Computed values

| crystal | symmetry | case | functional | remark | volume [Å³/atom] | experiment |
|---|---|---|---|---|---|---|
| Gd-Co-Pb compound GdCoPb5 | P4/mmm, tetragonal | (001) in-plane biaxial strain of -1% | SevenNet-l3i5 (machine-learned potential) | - | 27 | - |
| lithium niobium selenide (LiNbSe3) | R-3, rhombohedral | - | SCAN+rVV10 | - | 22 | - |
| In3GaTeS3 | Pm | -0.5% biaxial strain in the (001) plane | r2SCAN meta-GGA | - | 26 | - |
| Fe-Cu-Pd-Ni compound Fe6Cu3PdNi2 | P4/mmm, tetragonal | - | DFT (PBEsol) | - | 11 | - |
| mercury tin selenide (HgSn2Se3) | I4/mmm, tetragonal | - | DFT-LDA | - | 24 | - |
| Mg2Pb2SSe3 | P4mm, tetragonal | - | HSE06 hybrid DFT | - | 25 | - |
| InGeP | R3m | - | DFT (PBEsol) | - | 22 | - |
| MoS6Se2Sn3 | C2/m, monoclinic | P = 1 GPa | DFT (PBEsol) | - | 23 | - |
| Cu-Rh-Ni-Al compound Cu4Rh2NiAl7 | C2/m, monoclinic | - | HSE06 hybrid DFT | - | 13 | - |
| Cu6PbWS8 | F-43m | - | PET-OMAD-S (machine-learned potential) | - | 20 | - |
| niobium molybdenum telluride (NbMoTe4) | Amm2, orthorhombic | - | rev-vdW-DF2 | - | 26 | - |
| beryllium zinc sulfide (Be2Zn3S5) | R3m, rhombohedral | - | r²SCAN+D4 | - | 17 | - |
| La3Ni2N6 | I4/mmm | - | PET-OMat-S (machine-learned potential) | - | 13 | - |
| B20 AlPt | P213, cubic | - | WC | - | 14 | - |
| zinc tin phosphide (ZnSnP14) | Pnma, orthorhombic | - | WC | - | 19 | - |
| Ta-Pt compound Ta6Pt7 | R-3m, rhombohedral | - | PET-OMat-S (machine-learned potential) | - | 17 | - |
| lithium hexafluorostannate (Li2SnF6) | P-31m, trigonal | - | DFT (PBEsol) | - | 11 | - |
| BeMg4Se3Te2 | Imm2, orthorhombic | - | r2SCAN meta-GGA | - | 27 | - |
| In2Al2BP5 | Cm | +1.2% biaxial strain in the (010) plane | GFN1-xTB (tight binding) | - | 21 | - |
| Zr-Zn-Al compound Zr2Zn3Al3 | Pmmm, orthorhombic | (100) in-plane biaxial strain of +0.75% | GAM | - | 17 | - |
| ordered Cd0.5Hg0.5S | Pna21, orthorhombic | (001) in-plane biaxial strain of +1.5% | r2SCAN meta-GGA | - | 26 | - |
| ordered Ba0.25Sr0.75O2 | Fmmm, orthorhombic | uniaxially strained by -1% along [001] | r2SCAN meta-GGA | - | 16 | - |
| calcium iridate (CaIrO3) | P6322, hexagonal | (0001) in-plane biaxial strain of +1.5% | HISS | - | 14 | unstrained CaIrO3 (Cmcm): volume = 11.30 Å³/atom (100 K, diffraction) |
| Re-Fe-Co-Ni compound Re4Fe2CoNi3 | P4mm, tetragonal | - | DFT (PBEsol) | - | 12 | - |
| Nb-W-Mn compound NbWMn2 | P4/mmm, tetragonal | P4/mmm ordered phase, 67% dissimilar pairs | r2SCAN meta-GGA | - | 14 | - |
| gallium tantalate (GaTaO4) | Imm2, orthorhombic | - | SevenNet-0 (machine-learned potential) | - | 11 | - |
| Mg-Li compound Mg7Li | P-6m2, hexagonal | - | MACE-MPA-0 (machine-learned potential) | - | 22 | - |
| barium indium antimonide (BaIn4Sb2) | C2/m, monoclinic | - | MACE-MPA-0 (machine-learned potential) | doubtful: it relaxed to a cell whose proportions differ from the given one's by over 8% | 32 | - |
| Au4MnS4 | I-42m | - | HSE06 hybrid DFT | - | 21 | - |
| lead hafnium oxide (Pb2Hf7O16) | R-3, rhombohedral | - | DFT (PBEsol) | - | 12 | - |
| Fe2O12Se3 | P21/c, monoclinic | - | r²SCAN+rVV10 | not the ground state | 13 | - |
| BaSrCo4P8 | P4/mmm | at 3 GPa | DFT (PBEsol) | - | 16 | - |